Q: What does HSE06+BSE give for orthorhombic Be2C3 (Pnnm)?
A: The BSE refractive index at 589 nm is 2.861.

Task: estimate the HSE06+BSE result for monoclinic CaGa4O7 (C2/c) (under uniaxial strain of +2.4% in the [100] direction).
Answer: BSE refractive index at 589 nm 1.879

Task: estimate the HSE06+BSE result for K2NiF4-type C2S (I4/mmm).
Answer: BSE refractive index at 589 nm 1.964
Experimentally, Ca2SiO4 (β (larnite), P21/c) has a refractive index of 1.715 (at 589 nm).

Q: What does G0W0+BSE give for MgZnS2 (P-4m2) (+0.75% biaxial strain in the (001) plane)?
A: The BSE refractive index at 589 nm is 2.262.

Task: estimate the HSE06+BSE result for akimotoite (magnesium metasilicate) (under uniaxial strain of -4.5% in the [1-100] direction).
Answer: BSE refractive index at 589 nm 1.784
In experiments on unstrained MgSiO3 (clinoenstatite), the refractive index is 1.66 (at 589 nm, single value).

Task: estimate the HSE06+BSE result for B3 beryllium sulphide (+1.5% biaxial strain in (111), no Poisson relaxation).
Answer: BSE refractive index at 589 nm 2.504

Q: What does G0W0+BSE give for monoclinic C8H4N2 (P2_1/c) (4.5 GPa)?
A: The BSE refractive index at 589 nm is 1.959.

Task: estimate the HSE06+BSE result for rhombohedral InSCl (R3m).
Answer: BSE refractive index at 589 nm 2.352

Task: estimate the HSE06+BSE result for β-germanium(IV) nitride (strained +3.6% in shear between [1-100] and [11-20]).
Answer: BSE refractive index at 589 nm 2.210
As measured, unstrained Ge3N4 (Fd-3m) has a refractive index of 2.4 (Brillouin scattering combined with laser ultrasonics).

Q: What does HSE06+BSE give for Pb2YNbO6 (C2/m)?
A: The BSE refractive index at 589 nm is 2.618.

Q: What does HSE06+BSE give for Sr3AlO4F (I4/mcm)?
A: The BSE refractive index at 589 nm is 1.877.

Q: What does G0W0+BSE give for Mg2SnSiN4 (I-4) (-3% biaxial strain in the (001) plane)?
A: The BSE refractive index at 589 nm is 2.259.

Task: estimate the HSE06+BSE result for t-hafnia (strained +3% in shear between [001] and [110]).
Answer: BSE refractive index at 589 nm 2.248
Experiment gives unstrained HfO2 (phase not stated) a refractive index of 1.95 (infrared).

Task: estimate the HSE06+BSE result for monoclinic CdClI (P2_1/m).
Answer: BSE refractive index at 589 nm 2.235

Task: estimate the G0W0+BSE result for rhombohedral ZnIn2GeO6 (R3) (under uniaxial strain of -1.6% in the [0001] direction).
Answer: BSE refractive index at 589 nm 2.103

Task: estimate the G0W0+BSE result for zinc aluminate spinel (Fd-3m) (strained +3% in shear between [001] and [110]).
Answer: BSE refractive index at 589 nm 1.782
Measurements on unstrained ZnAl2O4 (gahnite, Fd-3m) find a refractive index of 1.8 (at 589 nm).